1. Li2BC5 (#63): DFT (r2SCAN) volume 7.7 Å³ per atom
2. Li2CdAl intermetallic (#216): DFT (r2SCAN) volume 16.9 Å³ per atom
3. α-MoO3 (Pnma): r2SCAN+U volume 13.0 Å³ per atom; vs experimental value: volume 12.68 Å³/atom (diffraction)
4. Pt2TlBi3 intermetallic (#164): r2SCAN+rVV10 volume 26.0 Å³ per atom
5. zinc indium sulfide (#82): hybrid DFT (HSE06) volume 24.5 Å³ per atom; vs experimental value: ZnIn2S4 (R3m): volume 22.65 Å³/atom (diffraction)
6. Hf3VB8 (P6/mmm): DFT (r2SCAN) volume 9.3 Å³ per atom
7. ordered RbInTe0.5S1.5 (#15): r2SCAN+rVV10 volume 32.2 Å³ per atom
8. perovskite NbCaO3: hybrid DFT (HSE06) volume 12.2 Å³ per atom
9. GeB39As37Te (#143): hybrid DFT (HSE06) volume 13.7 Å³ per atom
10. AgMnSe2 (silver manganese selenide) (#160): DFT (r2SCAN) volume 21.8 Å³ per atom
11. ordered Ta1.25Nb0.75O3 (#148): hybrid DFT (HSE06) volume 13.6 Å³ per atom
12. Mg2CoB6 (magnesium cobalt boride) (#51): DFT (PBEsol) volume 8.6 Å³ per atom
13. TlGeTaO5 (#15): DFT (r2SCAN) volume 14.3 Å³ per atom
14. Li15Al2N2 (lithium aluminum nitride) (#156), spin-paired calculation: DFT (r2SCAN) volume 18.8 Å³ per atom
15. KAuS (Pnma): r2SCAN+rVV10 volume 29.4 Å³ per atom; vs experimental value: KAuS (Cmcm): volume 26.89 Å³/atom (diffraction)
16. Nb3Ti3SbTe13 (#160): r2SCAN+rVV10 volume 23.9 Å³ per atom
17. CuSbTeSe (#186): hybrid DFT (HSE06) volume 26.2 Å³ per atom
18. AcMoO3 (actinium molybdenum oxide) (#62): r2SCAN+U volume 14.1 Å³ per atom
19. Be2Si5N8 (#31): DFT (r2SCAN) volume 9.2 Å³ per atom
20. Lu3Sc2Ge3 (lutetium scandium germanide) (#193): DFT (PBEsol) volume 21.0 Å³ per atom
21. AlAuGeSe4 (#82): DFT (r2SCAN) volume 25.0 Å³ per atom
22. Ba2Re2O9 (barium rhenium oxide) (#62): DFT (r2SCAN) volume 16.8 Å³ per atom
23. Ca11Fe2N10 (Cm): DFT (r2SCAN) volume 17.4 Å³ per atom
24. LiSiS (#164): DFT (r2SCAN) volume 18.7 Å³ per atom
25. YCaSbS (#160): rev-vdW-DF2 volume 26.3 Å³ per atom
26. SnSb2 (tin antimonide) (#129): r2SCAN+rVV10 volume 28.6 Å³ per atom
27. Rb2BaCu (P-3m1): DFT (r2SCAN) volume 59.8 Å³ per atom
28. Li3PtGe3 (lithium platinum germanide) (#115): DFT (PBEsol) volume 15.3 Å³ per atom
29. calcite-type iron borate: hybrid DFT (HSE06) volume 8.9 Å³ per atom; vs experimental value: volume 8.95 Å³/atom (diffraction)
30. SnBiSb2 (tin bismuth antimonide) (#160): r2SCAN+rVV10 volume 30.9 Å³ per atom
31. ZrPdPt2 intermetallic (#123): DFT (r2SCAN) volume 16.2 Å³ per atom
32. Ta4Ge4As3Se (#99): DFT (r2SCAN) volume 17.1 Å³ per atom